Calculated properties

1. Au6BSi2 in P-62m: SevenNet-0 (machine-learned potential) enthalpy of formation 0.23 eV per atom
2. TaTi<sub>2</sub>S<sub>4</sub>Se<sub>2</sub> in P-3m1: PET-OMat-S (machine-learned potential) (remark: doubtful: it includes the strain energy of another functional's geometry) enthalpy of formation -1.12 eV per atom
3. PtCu<sub>2</sub>Al in R-3m: DFT (PBEsol) enthalpy of formation -0.16 eV per atom
4. ZrSe<sub>2</sub> in Pa-3: DFT-LDA (remark: doubtful: it includes the strain energy of another functional's geometry) enthalpy of formation -1.09 eV per atom
5. GeSiAs<sub>2</sub>Cl<sub>2</sub> in Pmm2: r2SCAN+D3(BJ) enthalpy of formation -0.06 eV per atom
6. FeScO<sub>3</sub> in R32: r2SCAN meta-GGA (remark: not the ground state; doubtful: it includes the strain energy of another functional's geometry) enthalpy of formation -2.68 eV per atom
7. Pd4GeSi3 in Pm: DFT (PBE) enthalpy of formation -0.50 eV per atom
8. Cd<sub>2</sub>AsI in P-6m2: DFT (PBEsol) enthalpy of formation -0.17 eV per atom
9. CdVN<sub>2</sub> in R-3m: MACE-MPA-0 (machine-learned potential) enthalpy of formation -0.26 eV per atom
10. Ru<sub>2</sub>CoNiAl<sub>4</sub> in R-3m: SevenNet-0 (machine-learned potential) enthalpy of formation -0.70 eV per atom
11. KFeSe<sub>2</sub> in C2/c: DFT (PBE) (remark: doubtful: it includes the strain energy of another functional's geometry) enthalpy of formation -0.73 eV per atom
12. Rh<sub>3</sub>Cu in Pmmm: PET-OMat-S (machine-learned potential) enthalpy of formation 0.05 eV per atom
13. Sn2GeSi5 in Pm: optB86b-vdW (remark: doubtful: it includes the strain energy of another functional's geometry) enthalpy of formation 0.10 eV per atom
14. TaAsBr in P-3m1: DFT (PBE) (remark: doubtful: it includes the strain energy of another functional's geometry) enthalpy of formation -0.36 eV per atom
15. RuW7 in Im-3m: r2SCAN meta-GGA enthalpy of formation 0.09 eV per atom
16. Ni6TmTe6Se2 in #148: DFT (PBE) enthalpy of formation -0.54 eV per atom
17. SrZrC4 in C2/m: DFT (PBEsol) enthalpy of formation 0.02 eV per atom
18. Cd<sub>6</sub>S<sub>3</sub>Se<sub>2</sub>Te in P31m: PBE+D3(BJ) (remark: doubtful: it includes the strain energy of another functional's geometry) enthalpy of formation -0.56 eV per atom
19. Pb<sub>4</sub>SnSe<sub>5</sub> in I4/mmm: DFT (PBE) enthalpy of formation -0.56 eV per atom
20. InGa<sub>2</sub>PBi<sub>2</sub> in I-4m2: DFT (PBEsol) enthalpy of formation 0.03 eV per atom
21. BaSi<sub>6</sub> in Cmcm: PBE+D3 enthalpy of formation -0.13 eV per atom
22. NiPt in P2: LAK (remark: doubtful: it includes the strain energy of another functional's geometry) enthalpy of formation -0.18 eV per atom; vs expt.: NiPt (P4/mmm): formation enthalpy -19 kJ/mol (298 K, calorimetry)
23. TiHf2S4Se2, sheet: SevenNet-0 (machine-learned potential) enthalpy of formation -1.41 eV per atom
24. Pb<sub>5</sub>S<sub>2</sub>SeTe<sub>2</sub> in R3m: DFT (PBEsol) enthalpy of formation -0.30 eV per atom
25. W<sub>2</sub>Nb<sub>2</sub>S<sub>3</sub>Se<sub>5</sub> in Pm: DFT (PBE) (remark: doubtful: it includes the strain energy of another functional's geometry) enthalpy of formation -0.79 eV per atom
26. WSnSi in Cm: PET-OMAD-S (machine-learned potential) enthalpy of formation 0.08 eV per atom
27. InGaS<sub>2</sub> in P6<sub>3</sub>mc: r2SCAN+rVV10 (remark: doubtful: it includes the strain energy of another functional's geometry) enthalpy of formation -0.74 eV per atom
28. MgCdZn<sub>2</sub>O<sub>4</sub> in P3m1, P3m1 ordering, 30% unlike pairs: SevenNet-0 (machine-learned potential) enthalpy of formation -1.63 eV per atom
29. V2GeO in Cmmm: SCAN (remark: doubtful: it includes the strain energy of another functional's geometry) enthalpy of formation -0.88 eV per atom
30. B1 ZrC: r2SCAN meta-GGA enthalpy of formation -1.07 eV per atom; vs expt.: formation enthalpy -48.5 kcal/mol (298 K)
31. CoNiF<sub>4</sub> in Cmmm: DFT (PBEsol) (remark: doubtful: it includes the strain energy of another functional's geometry) enthalpy of formation -1.64 eV per atom
32. Al4NP2Sb in P-4m2: PET-OMAD-S (machine-learned potential) enthalpy of formation -0.44 eV per atom